First-principles data

As measured, Fe2HfSi2 (Pbcm) has a = 7.445, b = 7.054, c = 5.057 Å (orthorhombic HfFe2Si2 type, powder X-ray diffraction, on the paper's own axes). With DFT (PBE), we obtain for iron hafnium silicide (Fe₂HfSi₂) [Pbcm, no. 57] a unit-cell edge length a of 7.431 Å, a lattice constant b of 7.031 Å, a lattice constant c of 5.016 Å, a crystal density of 8.777 g/cm^3, an average nearest-neighbour interatomic distance of 2.389 Å and a shortest bond length from Hf to its first coordination sphere of 2.700 Å.
Calculations on magnesium cobalt titanium oxide (MgCoTi₂O₆) [R3, no. 146] with DFT (PBE) yield a unit-cell edge length a of 5.093 Å, a lattice constant c of 14.00 Å, a crystal density of 4.356 g/cm^3, an average nearest-neighbour interatomic distance of 1.919 Å, a shortest bond length from O to its first coordination sphere of 1.881 Å and a maximum first-shell O–neighbour separation r_max of 2.181 Å.
With DFT (PBEsol), we obtain for body-centered cubic gold a unit-cell edge length a of 3.243 Å.
With DFT (PBEsol), we obtain for beryllium sulfide (BeS₂) [Cccm, no. 66] ((001) plane strained biaxially by +3%) a unit-cell edge length a of 5.550 Å, a lattice constant b of 7.711 Å, a lattice constant c of 5.992 Å, a crystal density of 1.895 g/cm^3, an average nearest-neighbour interatomic distance of 2.104 Å and a shortest bond length from S to its first coordination sphere of 2.104 Å.
With DFT (PBE), we obtain for W2MoO9 [Cmmm] a unit-cell edge length a of 5.416 Å, a lattice constant b of 16.25 Å, a lattice constant c of 3.829 Å, a crystal density of 5.989 g/cm^3 and an average nearest-neighbour interatomic distance of 1.913 Å.
With DFT (PBEsol), we obtain for ordered Sn₀.₁Ge₀.₈Si₀.₁ [Cm, no. 8] a unit-cell edge length a of 13.44 Å, a lattice constant b of 4.060 Å, a lattice constant c of 9.924 Å, a crystal density of 5.130 g/cm^3, an average nearest-neighbour interatomic distance of 2.450 Å and an angle between the a and c axes of the conventional cell of 119.5 degrees.
With PBE+U, we obtain for gadolinium tin germanide (Gd₅Sn₂Ge₂) [Cmce, no. 64] a unit-cell edge length a of 15.48 Å, a lattice constant b of 8.005 Å and a lattice constant c of 7.987 Å.
Calculations on SnSi₂CGe₂ [I4̄m2, no. 119] ((001) plane strained biaxially by -1.6%) with DFT (PBEsol) yield a unit-cell edge length a of 3.622 Å, a lattice constant c of 17.03 Å, a crystal density of 4.938 g/cm^3, an average nearest-neighbour interatomic distance of 2.231 Å, a shortest bond length from C to its first coordination sphere of 2.042 Å and a maximum first-shell C–neighbour separation r_max of 2.042 Å.
When AuAl2 (Fm-3m) is measured, a = 5.995 Å (C1) and the density is 7.71 g/cm³ (fcc, X-ray density from lattice constant). With DFT (PBE), we obtain for purple plague (AuAl₂) a unit-cell edge length a of 6.068 Å, a crystal density of 7.459 g/cm^3 and an average nearest-neighbour interatomic distance of 2.628 Å.
Experiment gives Li6NBr3 (Fm-3m) at ambient pressure a = 8.895 Å (diffraction). With DFT (PBEsol), we obtain for Li6NBr3 [Fm-3m] (at 12 GPa) a unit-cell edge length a of 8.172 Å, a crystal density of 3.595 g/cm^3, an average nearest-neighbour interatomic distance of 2.063 Å, a shortest bond length from Li to its first coordination sphere of 1.791 Å, a maximum first-shell Li–neighbour separation r_max of 1.791 Å and a ΔV/V of -22.09 %.
Experiment gives Hg3AsSe4I (P63mc) a = 7.69, c = 9.968 Å (hexagonal). Calculations on Hg₃AsSe₄I [P6₃mc, no. 186] with PBE+D3(BJ) yield a unit-cell edge length a of 7.807 Å, a lattice constant c of 9.756 Å, a crystal density of 7.220 g/cm^3, an average nearest-neighbour interatomic distance of 2.598 Å, a shortest bond length from Se to its first coordination sphere of 2.441 Å and a maximum first-shell Se–neighbour separation r_max of 2.686 Å.
With DFT (PBEsol), we obtain for TiWO5 [I4mm] a unit-cell edge length a of 5.134 Å, a lattice constant c of 9.235 Å, a crystal density of 4.253 g/cm^3 and an average nearest-neighbour interatomic distance of 1.849 Å.
Calculations on In3GaBi4 [Pmm2] with DFT (PBEsol) yield a unit-cell edge length a of 4.853 Å, a lattice constant b of 9.671 Å, a lattice constant c of 4.827 Å, a crystal density of 9.164 g/cm^3, an average nearest-neighbour interatomic distance of 3.066 Å and a shortest bond length from Bi to its first coordination sphere of 3.031 Å.
Calculations on PbSi₃Ge₄ [P3m1, no. 156] ((0001) plane strained biaxially by -4.5%) with DFT (PBEsol) yield a unit-cell edge length a of 3.831 Å, a lattice constant c of 27.81 Å, a crystal density of 5.468 g/cm^3, an average nearest-neighbour interatomic distance of 2.404 Å, a shortest bond length from Ge to its first coordination sphere of 2.359 Å and a maximum first-shell Ge–neighbour separation r_max of 2.762 Å.
Calculations on IrNi₂Cu₂Al₅ intermetallic [Cm, no. 8] ((001) plane strained biaxially by -2%) with DFT (PBE) yield a unit-cell edge length a of 11.80 Å, a lattice constant b of 3.953 Å, a lattice constant c of 6.836 Å, a crystal density of 6.988 g/cm^3, an average nearest-neighbour interatomic distance of 2.441 Å and a shortest bond length from Al to its first coordination sphere of 2.357 Å.
Measurements on V4GaS8 (F-43m) find a = 9.665 Å (295 K, synchrotron powder X-ray diffraction). Calculations on cubic V₄GaS₈ with DFT (PBE) yield a unit-cell edge length a of 9.728 Å, a crystal density of 3.824 g/cm^3 and an average nearest-neighbour interatomic distance of 2.304 Å.